First-principles data

formula  symmetry  system  functional  remark  result  expt.
CeCu2Zn3  P6/mmm  (11-20) surface  r2SCAN  -  surface energy γ 1.33 J/m^2  -
Os₃Ge₇  No. 229  -  r²SCAN, for the best-conducting or the mean polarisation  above a zero of ε1 at 1.69 eV that is too damped to count  first plasmon energy E_p (best-conducting or mean polarisation) 20.41 eV  -
Sc₂N  No. 227  -  r²SCAN+rVV10  -  crystal density 3.65 g/cm^3; formation energy ΔE_cp relative to the most competing phases 48 meV per atom; atomisation energy per atom 5.88 eV per atom; total density of states (TDOS) at E_F 0.69 per eV per atom  -
Ti5Ru  P4/mmm  -  r2SCAN  -  max. atomic moment 0.92 μ_B; net magnetization 0.00 T; Fermi-level spin polarization magnitude 0.00 %; energetic preference for ferromagnetism over the lowest-lying alternative ordering -44 meV per magnetic atom  -
Nb₃Co  No. 223  -  r2SCAN  -  volume 16.3 Å3/atom  -
Mg₂RuSn  No. 225  -  r2SCAN  -  formation energy from the elements 0.08 eV per atom  -
HgAsO₃  No. 162  -  r²SCAN+rVV10  -  shear modulus G 28 GPa; Young's modulus 77 GPa  -
RaGa2O4  P63  -  r2SCAN  -  formation energy from the elements -2.41 eV per atom  -
orthorhombic distrontium germanide  -  -  r2SCAN  -  crystal density 4.08 g/cm^3; formation energy ΔE_cp relative to the most competing phases -59 meV per atom; atomisation energy per atom 3.14 eV per atom  -
MgSnAsP  No. 9  -  r²SCAN+rVV10  -  formation energy from the elements -0.40 eV per atom  -
Sc₅Ti₃N₈  No. 166  -  PBEsol  -  phonon contribution to the resistivity at T = 300 K along the best-conducting axis 12.92 micro-ohm cm; ratio of the largest to the smallest principal resistivity 1.04; phonon contribution to the electrical resistivity at 77 K (Ziman formula) 0.55 micro-ohm cm; relative temperature coefficient of the electron-phonon resistivity, d(ln ρ)/dT, at 300 K 0.503 % per K; Drude scattering time τ at 300 K 12.8 fs; DFT-PBEsol intraband plasma frequency 5.39 eV  -
Co₃Ni  No. 221  -  r2SCAN  -  shear modulus G 86 GPa; Young's modulus 228 GPa  -
AlSiCN  No. 156  temperature: 300  PBEsol  -  largest principal value of the PBEsol BTE lattice thermal conductivity tensor at 300 K 322.99 W m-1 K-1; average lattice thermal conductivity of the isotopically pure crystal at 300 K (BTE, PBEsol) 295.50 W m-1 K-1; four-phonon scattering fraction for heat-carrying phonons at 300 K (BTE, PBEsol) 2.0 %; mean free path at which the normalised cumulative κ_ph reaches 0.5 at 300 K in PBEsol BTE calculations 461.9 nm; lattice thermal conductivity along the a axis at 300 K from the Boltzmann transport equation with the PBEsol functional 322.99 W m-1 K-1; κ_L along b at 300 K (BTE, PBEsol) 322.99 W m-1 K-1  -
wurtzite magnesium telluride  -  -  HSE06  -  formation energy from the elements -1.04 eV per atom  formation enthalpy -208 kJ/mol (powder, tabulated experimental enthalpy)
Zn₃Al₂Te₆(100) surface  No. 5  -  r²SCAN+rVV10  -  surface energy γ 0.55 J/m^2  -
V₃Zn  No. 65  -  r2SCAN  -  net transport spin polarization along the majority-spin direction 0.00 %; minimum plasma frequency over all directions 3.33 eV; intraband plasma frequency maximised over crystal directions 5.37 eV; ρλ product 8.6 10⁻¹⁶ Ω m²; ρλ along the best axis 6.4 10⁻¹⁶ Ω m²; resistivity–mean free path product along the least favorable axis 17.1 10⁻¹⁶ Ω m²  -